{"compound": "Sc2Fe7", "space_group": "#12", "method": "DFT-PBEsol", "remark": "doubtful", "density of electronic states g(E) within roughly 0.2 eV on either side of the Fermi level [states/eV per atom]": 0.822}
{"compound": "IrRu7", "space_group": "#225", "system": "on the lattice of IrNi7", "method": "DFT-PBEsol", "density of electronic states g(E) within roughly 0.2 eV on either side of the Fermi level [states/eV per atom]": 0.707}
{"compound": "Hf3Zr2C4N", "space_group": "R3m", "system": "on the lattice of Hf3V2C4N", "method": "DFT-HSE06", "density of electronic states g(E) within roughly 0.2 eV on either side of the Fermi level [states/eV per atom]": 0.121}
{"compound": "Sc2MnMoO6", "space_group": "#146", "method": "DFT-PBEsol", "remark": "doubtful", "density of electronic states g(E) within roughly 0.2 eV on either side of the Fermi level [states/eV per atom]": 0.424, "spin polarization near the Fermi level [%]": -98.40, "maximum atom-resolved spin moment [Bohr magnetons]": 3.991}
{"compound": "BaPbTa2S6", "space_group": "#123", "method": "WC", "remark": "doubtful", "density of electronic states g(E) within roughly 0.2 eV on either side of the Fermi level [states/eV per atom]": 0.314}
{"compound": "Hf5ZrC2P2", "space_group": "#38", "system": "+3% biaxial strain in the (100) plane", "method": "DFT-PBEsol", "density of electronic states g(E) within roughly 0.2 eV on either side of the Fermi level [states/eV per atom]": 0.389, "elastic strain energy [meV per atom]": 28.51, "average of the two in-plane principal stresses (tension taken as positive) [GPa]": 9.209}
{"compound": "EuMgAl3", "space_group": "#119", "method": "DFT-PBEsol", "density of electronic states g(E) within roughly 0.2 eV on either side of the Fermi level [states/eV per atom]": 0.915, "spin polarization near the Fermi level [%]": 71.23, "Voigt–Reuss–Hill shear modulus [GPa]": 39.37, "modulus of elasticity (Hill average) [GPa]": 95.53, "elastic stiffness coefficient c11 [GPa]": 88.09, "elastic stiffness coefficient c12 [GPa]": 37.73}
{"compound": "Ta3B4", "space_group": "#71", "method": "SCAN", "density of electronic states g(E) within roughly 0.2 eV on either side of the Fermi level [states/eV per atom]": 0.256}
{"compound": "SrY4S5", "space_group": "#166", "method": "DFT-r2SCAN", "remark": "doubtful", "density of electronic states g(E) within roughly 0.2 eV on either side of the Fermi level [states/eV per atom]": 0.345}
{"compound": "Mg4Au3Pb", "space_group": "#166", "method": "r2SCAN+rVV10", "density of electronic states g(E) within roughly 0.2 eV on either side of the Fermi level [states/eV per atom]": 0.306}
{"compound": "MnNi7", "space_group": "#225", "method": "DFT-HSE06", "density of electronic states g(E) within roughly 0.2 eV on either side of the Fermi level [states/eV per atom]": 0.359, "spin polarization near the Fermi level [%]": -30.11, "maximum atom-resolved spin moment [Bohr magnetons]": 3.923}
{"compound": "alpha-plutonium disilicide", "method": "optB88-vdW+SOC", "remark": "not the ground state", "density of electronic states g(E) within roughly 0.2 eV on either side of the Fermi level [states/eV per atom]": 2.164, "maximum atom-resolved spin moment [Bohr magnetons]": 4.378, "maximum absolute m_orb over all atomic sites [Bohr magnetons]": 2.115}
{"compound": "U2Zr", "space_group": "#191", "method": "vdW-DF-cx", "density of electronic states g(E) within roughly 0.2 eV on either side of the Fermi level [states/eV per atom]": 1.973, "Fermi velocity averaged over the Fermi surface [10⁵ m/s]": 2.010}
{"compound": "MgCa", "space_group": "Pm-3m", "method": "DFT-HSE06", "density of electronic states g(E) within roughly 0.2 eV on either side of the Fermi level [states/eV per atom]": 0.665, "Voigt–Reuss–Hill shear modulus [GPa]": 15.01, "modulus of elasticity (Hill average) [GPa]": 37.70, "elastic stiffness coefficient c11 [GPa]": 33.76, "elastic stiffness coefficient c12 [GPa]": 21.65, "elastic stiffness coefficient c44 [GPa]": 27.10}
{"compound": "Hf2Re3Fe", "space_group": "R-3m", "method": "DFT-r2SCAN", "density of electronic states g(E) within roughly 0.2 eV on either side of the Fermi level [states/eV per atom]": 0.585, "spin polarization near the Fermi level [%]": 2.23, "maximum atom-resolved spin moment [Bohr magnetons]": 2.665}
{"compound": "HfPd4In3", "space_group": "#166", "method": "WC", "density of electronic states g(E) within roughly 0.2 eV on either side of the Fermi level [states/eV per atom]": 0.480}
{"compound": "AgCu4Sn", "space_group": "#216", "method": "DFT (LDA)", "density of electronic states g(E) within roughly 0.2 eV on either side of the Fermi level [states/eV per atom]": 0.366}
{"compound": "FePdP", "space_group": "#129", "method": "DFT-PBEsol", "density of electronic states g(E) within roughly 0.2 eV on either side of the Fermi level [states/eV per atom]": 1.018, "maximum atom-resolved spin moment [Bohr magnetons]": 0.360}
{"compound": "FeAl (iron monoaluminide)", "space_group": "#221", "system": "+4.5% shear strain between [001] and [110]", "method": "DFT-HSE06", "remark": "doubtful: the cells may be in different spin or electronic states, so their differences needn't come from the stated change", "density of electronic states g(E) within roughly 0.2 eV on either side of the Fermi level [states/eV per atom]": 0.168, "spin polarization near the Fermi level [%]": -15.99, "maximum atom-resolved spin moment [Bohr magnetons]": 1.047, "experimental value": "unstrained FeAl (Pm-3m): ordered moment = 0 μB (for Fe)"}
{"compound": "Ba2ScN4", "space_group": "#139", "method": "DFT-r2SCAN", "density of electronic states g(E) within roughly 0.2 eV on either side of the Fermi level [states/eV per atom]": 1.018}
{"compound": "MgTiNi4", "space_group": "#216", "method": "DFT-r2SCAN", "density of electronic states g(E) within roughly 0.2 eV on either side of the Fermi level [states/eV per atom]": 0.680, "Voigt–Reuss–Hill shear modulus [GPa]": 81.93, "modulus of elasticity (Hill average) [GPa]": 212.2, "elastic stiffness coefficient c11 [GPa]": 253.4, "elastic stiffness coefficient c12 [GPa]": 131.9, "elastic stiffness coefficient c44 [GPa]": 100.1}
{"compound": "CuO2F", "space_group": "#20", "system": "-1% biaxial strain in the (001) plane", "method": "r2SCAN+D3(BJ)", "density of electronic states g(E) within roughly 0.2 eV on either side of the Fermi level [states/eV per atom]": 0.154, "elastic strain energy [meV per atom]": 1.248, "average of the two in-plane principal stresses (tension taken as positive) [GPa]": -1.495}
{"compound": "L21 Co2MnGa", "system": "+3.6% biaxial strain in the (001) plane, other dimensions held", "method": "DFT-r2SCAN", "density of electronic states g(E) within roughly 0.2 eV on either side of the Fermi level [states/eV per atom]": 0.852, "Fermi velocity averaged over the Fermi surface [10⁵ m/s]": 2.250, "spin polarization near the Fermi level [%]": -11.94, "maximum atom-resolved spin moment [Bohr magnetons]": 3.010, "experimental value": "unstrained Co2MnGa (L21, Fm-3m): ordered moment = 3 μB (for Mn)"}
{"compound": "LiFeSe2", "space_group": "#166", "method": "DFT-r2SCAN", "remark": "doubtful", "density of electronic states g(E) within roughly 0.2 eV on either side of the Fermi level [states/eV per atom]": 0.612, "maximum atom-resolved spin moment [Bohr magnetons]": 3.724}